Calculations on Ni9AlSn2 (P4/mmm) with DFT-r2SCAN yield a volume per atom of 12.0 Å³ per atom.
Calculations on AgInOS (P21/c) (on the lattice of AgGaOS) with HSE03 yield an optical absorption threshold at 10 per micron of 2.950 eV, an optical reflectance for 589 nm light of 22.99 %, a real part of the complex refractive index at 589 nm of 2.787, an imaginary part of the refractive index at 589 nm of 0.370, a real part of the complex refractive index at 193 nm of 1.894 and an imaginary part of the refractive index at 193 nm of 1.646.
Calculations on Ca₂In₆Cd (P-3m1) with MACE-MPA-0 (machine-learned potential) yield a lowest zone-centre optic mode frequency (negative when imaginary) of 10.80 1/cm.
Measurements on unstrained SiC (R3m) find a volume of 10.33 Å³/atom (diffraction). With PET-OMAD-S (machine-learned potential), we obtain for SiC (silicon carbide) (P3m1) (-2% strain applied along the [1-100] axis) a volume per atom of 10.2 Å³ per atom.
Calculations on Ti₂NbCu₁₂ (I4/m) with r²SCAN+SOC yield an electronic density of states near the Fermi level (within about 0.4 eV) of 0.543 states/eV per atom.
Calculations on CSe₂ (carbon diselenide) (P4₂/mnm) (at 1.5 GPa) with rev-vdW-DF2 yield a CBM effective mass of 0.68 m₀.
With LDA (VWN), we obtain for Ag₂Te₂Se (C2/m) an electronic density of states near the Fermi level (within about 0.2 eV) of 0.552 states/eV per atom.
Calculations on Rb2LaLuTe4 (P2/m) with DFT-r2SCAN yield a theoretical Eg (direct) of 1.827 eV.
With BEEF-vdW, we obtain for Mn₂IrCo₂PdGa₂ (P-4m2) ((001) biaxial strain, ε = +2.4%) a theoretical E_gap of 0.00 eV.
With EAM (force field), we obtain for Pd4PtNi5 (C2/m) a bulk elastic modulus of 166 GPa.
Calculations on V2W2Mo3 (C2/m) (-1.5% biaxial strain in the (001) plane) with DFT-r2SCAN yield a lattice parameter a of 9.192 Å, a cell length b of 4.344 Å, a unit cell dimension c of 5.224 Å, a mass density of 12.12 g/cc, an average nearest-neighbour interatomic distance of 2.637 Å and a smallest first-neighbour distance of tungsten of 2.633 Å.
Calculations on RbSbF₄ (C2) (at the lattice parameters of CsSbF₄) with mBJ (remark: doubtful) yield a CBM effective mass of 1.83 m₀.
With MS-PBEl, we obtain for Hf₂NbTe₆ (P-31m) (P-31m ordering, 33% unlike pairs) (remark: doubtful: it includes the strain energy of another functional's geometry) a formation energy from the elements of -0.66 eV/atom.
Calculations on Ag₃Ni (P4/mmm) with DFT-r2SCAN yield a formation energy from the elements of 0.17 eV/atom.
In experiments on C3S8 (P-1) at ambient pressure, the volume is 20.98 Å³/atom (diffraction). With optPBE-vdW, we obtain for C₃S₈ (P-1) (at 3 GPa) a volume per atom of 18.5 Å³ per atom.
With PET-OMat-S+D3(BJ) (machine-learned potential), we obtain for MoW3S8 (Imm2) a volume per atom of 17.6 Å³ per atom.